Computed values

Fe$_{3}$Al$_{2}$Si$_{4}$ (iron aluminum silicide) (space group Cmcm) by r2SCAN0 => spin magnetic moment of Fe 2.15 μB
NdPt2 (space group Fd-3m) by r2SCANh => average volume per atom 19.3 Å³/atom [expt.: volume 18.98 Å³/atom (diffraction)]
K2AgVS4 (space group Fddd) by GGA-PBE => formation energy -0.96 eV atom⁻¹
europium (space group Im-3m) by revPBE+D3 => shear modulus (isotropic average) 8.83 GPa, orientation-averaged Young's modulus 22.0 GPa, isotropic Poisson ratio ν 0.248, C$_{11}$ 17.7 GPa, C$_{12}$ 13.0 GPa, C$_{13}$ 13.0 GPa [expt.: Eu (bcc, Im-3m): shear modulus 7.9 GPa (300 K), Young's modulus 18.2 GPa (298 K), Poisson's ratio 0.152]